| Formula | Space group | Case | Theory | Computed energy gap [eV] | expt. |
|---|---|---|---|---|---|
| ZrSiO4 | Cmmm, No. 65 | same cell size and shape as GeSiO4 | PW91 | 1.60 | unstrained ZrSiO4 (I41/amd): band gap 7.1 eV (estimate from synchrotron-excited luminescence spectra) |
| ScGa2AlO6 | R3 | - | WC | 3.68 | - |
| KCaZrTaO6 | F-43m, No. 216 | - | HSE06@PBE | 4.61 | - |
| beta-AlGaO3 | - | - | HSE06@PBE | 5.07 | AlGaO3 (alloy, R-3c): band gap 6.45 eV (film, XPS energy-loss onset) |
| orthorhombic NiGe | - | [001] axis strained by -1.5%, remaining dimensions unchanged | DFT (LDA) | 0.00 | - |
| Cs2GeCl3I3 | R3m | +1.5% uniaxial strain along [0001] | DFT-PBEsol | 0.23 | - |
| CdSn2ZnO4 | P4mm, No. 99 | under 2 GPa | r²SCAN+rVV10 | 1.15 | - |
| ZnS | P42/mnm | - | DFT-PBEsol | 2.24 | ZnS (zincblende, F-43m): band gap 3.85 eV (19 K, measured value quoted from literature) |
| SnGe2Te3 | I4/mmm, No. 139 | - | DFT-PBE | 0.18 | - |
| CdTiN2 | R-3m, No. 166 | +1.6% equibiaxial strain in (0001) | GW (G0W0@PBE) | 1.64 | - |
| ZrSeTe | - | nanosheet, -2% in-plane biaxial strain | MS2 | 0.00 | - |
| KLiTe2 | P63/mmc | - | PBE+D4 | 0.00 | - |